Computed values

| Formula | Space group | Case | Theory | Volume [Å³ per atom] | experimental value |
|---|---|---|---|---|---|
| AlB2-type magnesium diboride | - | under biaxial strain of -1.6% in the (11-20) plane | PET-OMat-S (machine-learned potential) | 9.3 | unstrained MgB2 (P6/mmm): volume = 9.68 Å³/atom (diffraction) |
| cubic Pb (metallic lead) | Fm-3m | - | PET-OMAD-S (machine-learned potential) | 30.1 | volume = 30.32 Å³/atom (diffraction) |
| w-aluminum nitride | - | - | DFT (LDA) | 10.3 | volume = 10.43 Å³/atom (diffraction) |
| cubic strontium chloride | - | under biaxial strain of +2% in the (001) plane | LAK | 29.6 | unstrained SrCl2 (Fm-3m): volume = 28.30 Å³/atom (diffraction) |